First-principles data

HISS gives NbSb4 (#15) a volume of 27.4 Å³ per atom.

hybrid DFT (HSE06) gives Cu2SnSb (#166) a volume of 19.9 Å³ per atom.

PET-OMat-S (machine-learned potential) gives RbNaCu2Se2 (#164) a shear modulus (Hill average) of 20.45 GPa, a Young's modulus (Hill average) of 51.75 GPa, an elastic constant C11 of 100.5 GPa, an elastic constant C12 of 35.49 GPa, an elastic constant C13 of 16.73 GPa and an elastic constant C33 of 37.89 GPa.

LAK predicts that BeAu2 (#139) has a formation energy of 0.00 eV per atom.

optB88-vdW predicts that LaPtZn (#187) has a volume of 23.0 Å³ per atom.

hybrid DFT (HSE06) gives Cu3TaSeS2Te (#8) a calculated band gap of 2.27 eV.

DFT-PBEsol predicts that ferroelectric LiTaO3 (+1.5% biaxial strain in the (0001) plane) has a volume of 10.7 Å³ per atom. In the lab, unstrained LiTaO3 (R3c) shows a volume of 10.56 Å³/atom (diffraction).

DFT (r2SCAN) gives SrZrPd2 (#123) a calculated band gap of 0.00 eV.